Calculated properties

When the (001) surface of Ir2Rh (No. 141) (slab thickness = 22.9 Å) is calculated with PBEsol, the electron work function is 5.43 eV.
When a W substitutional on Sr in tetragonal STO (No. 140) (1 out of 8) is calculated with r2SCAN+rVV10, the net magnetic moment of the simulation cell (spin only) is 3.986 Bohr magnetons.
When a S substitutional on Te (site 1 of 3) in Sn4Te5 (No. 164) (with 20% sulfur) is calculated with HSE06, the N(E) within ~0.4 eV of E_F is 0.360 states/eV per atom.
When Ce3TiSb5 (No. 193) is calculated with PBEsol, the N(E) within ~0.4 eV of E_F is 2.636 states/eV per atom, the spin polarization near the Fermi level is 51.07 % and the maximum local spin moment is 0.588 Bohr magnetons. When it is measured, the ordered moment is 2.15 μB (for Ce, the greatest amplitude in two coexisting magnetic phases, at 1.5 K, by neutron diffraction, on a powder).
We ran WC on NaSr2O6I (Fm-3m) and found that its enthalpy of formation is -1.82 eV per atom.
When the (100) surface of ordered Ge0.25Si0.75 (No. 59) (H-terminated 7.8 Å slab) is calculated with HISS, the conduction band minimum below the vacuum level is 3.12 eV.
When the (10-10) surface of Mo2CoNi2Si4 (P-3m1) (6.5 Å film) is calculated with PBEsol, the N(E) within ~0.2 eV of E_F is 0.678 states/eV per atom.
We ran r²SCAN on the (010) surface of Cd3Hg2S4Te (No. 44) (slab thickness = 8.5 Å) and found that its calculated band-gap energy is 0.85 eV.